Calculated properties

With EAM (force field), we obtain for C11b CuZr₂(001) surface (11.0-Å-thick slab) a specific surface energy of 1.3 J/m².
With DFT (PBE), we obtain for the (100) surface of Ca2CuO2Cl2 (I4/mmm) (9.6 Å film) (remark: doubtful: it includes the strain energy of another functional's geometry) a specific surface energy of 0.8 J/m².
With HSE03, we obtain for rutile germania(100) surface (4.4-Å-thick slab) a calculated minimum direct band gap of 4.241 eV. In the lab, bulk GeO2 (rutile, P42/mnm) shows a band gap of 4.6 eV.
Calculations on the (001) facet of orthorhombic Mo₂C (dimolybdenum carbide) (Pbcn) (10.4-Å-thick slab) with DFT (PBE) yield a calculated electronic band gap of 0.0 eV. In the lab, bulk Mo2C (Pbcn) shows a band gap of 0 eV (a metal, no gap).
With r2SCAN meta-GGA, we obtain for the (0001) facet of geikielite (magnesium titanate) (4.6-Å-thick slab) an IP of 5.2 eV.
Calculations on Ga5PAs4 (R3m) with DFT-LDA yield a conduction-band effective mass of 0.03 mₑ.
Calculations on Rb4PdPtC4 (C2/m) with DFT (PBEsol) yield an E_f of 0.0 eV per atom.
With DFT (PBE), we obtain for tetragonal NiCuAl₂(110) surface (P4/mmm) (4.1-Å-thick slab) (remark: doubtful: it includes the strain energy of another functional's geometry) a specific surface energy of 1.3 J/m².
With DFT (PBE), we obtain for orthorhombic SnSb (tin antimonide) (Pmna) a density of states within about 0.2 eV of the Fermi energy of 0.504 states/eV per atom.
Calculations on a neutral O vacancy (next to 1 O, 2 Si and 1 Sn) in SnSi3O8 (Cmmm) (24-atom cell, from the pure elements) with DFT (PBEsol) yield an E_f of 3.9 eV.
With HSE03, we obtain for tetragonal Ge₂Si (I4̄m2) a calculated electronic band gap of 1.0 eV.
Calculations on alpha-lithium oxide(311) surface (12.6-Å-thick slab) with vdW-DF-cx yield an EA of 1.4 eV.
With DFT (PBE), we obtain for monoclinic YInSc₅N₇ (Cm) an E_f of -1.8 eV per atom.
Calculations on a sheet of GeSb2Se4 (R3m) (1 layer) with rev-vdW-DF2 (remark: doubtful) yield an IP of 5.0 eV.
With DFT (PBE), we obtain for the (11-20) surface of YAlO3 (R-3c) (5.3 Å film) a mean nearest-neighbor separation of 1.928 Å, a slab thickness d between the centres of the outermost atoms of 4.490 Å and a shortest nearest-neighbor distance of 1.817 Å.
Calculations on trigonal GaAlNAs(112̄0) surface (P3m1) (7.0-Å-thick slab) with DFT-LDA yield an EA of 4.2 eV.
With PET-OMAD-S (machine-learned potential), we obtain for the (001) surface of Ag (Fm-3m) (6.1 Å film) a specific surface energy of 1.2 J/m². Experiment gives Ag (Fm-3m) a mean surface energy of 1.1 J/m² (solid-vapour, at the melting point).
Calculations on rhombohedral InGaAsSb(112̄0) surface (R3m) (6.6-Å-thick slab) with DFT (PBE) yield an EA of 4.6 eV.
Calculations on trigonal HfSTe (P3̄m1) with PBE+D3(BJ) yield a unit cell dimension a of 3.703 Å, a c lattice constant of 12.51 Å, a crystallographic density Dx of 7.558 g/cm³, a mean nearest-neighbor separation of 2.705 Å and an average nearest-neighbor distance around Te (CN = 3) of 2.847 Å.
With MACE-MPA-0 (machine-learned potential), we obtain for hexagonal RbPb₂AsBr₂(112̄0) surface (P6̄m2) (8.6-Å-thick slab) a specific surface energy of 0.2 J/m².
With HSE06@PBE, we obtain for an isolated sheet of trigonal ZrSSe (P3m1) (1-layer-thick film) an IP of 6.3 eV.
Calculations on triclinic TaNbO₅ (P1̄) with DFT (PBE) (remark: doubtful: it includes the strain energy of another functional's geometry) yield an energy relative to the composition-weighted average of Nb₂O₅ and Ta₂O₅ in their C2/c forms of 1.602 meV atom⁻¹.
Calculations on a Pb dopant on a Sb site (PbSb) (site 1 of 2) in a sheet of ScBiSb₂Te₆ (1-in-4 replacement) with HSE06 hybrid DFT (remark: doubtful) yield a workfunction of 5.3 eV.
With rSCAN, we obtain for monoclinic In₂Ga₃AlAs₅P (Cm) a hole eff. mass (directional harmonic avg.) of 0.169 mₑ.